TiCu (space group P6$_3$/mmc) by rVV10 → formation energy 0.3 eV/atom [experiment: TiCu (P4/nmm): formation enthalpy = -19.2 kJ/mol, or -0.0995 eV/atom (powder, high-temperature calorimetry)]